Calculated properties

When ordered Zr0.5Ti0.5O2 (space group No. 119) (uniaxial [110] strain of +1%, laterally clamped) is calculated with SevenNet-l3i5 (machine-learned potential) (remark: without LO-TO splitting), the highest zone-center phonon is 623 cm-1. When unstrained Zr0.5Ti0.5O2 (alloy, Pbcn) is measured, the highest zone-centre phonon is 799 cm⁻¹ (Raman spectroscopy). We ran DFT-LDA on Zn2SeTe (space group R-3m) and found that its volume is 20.1 Å³/atom.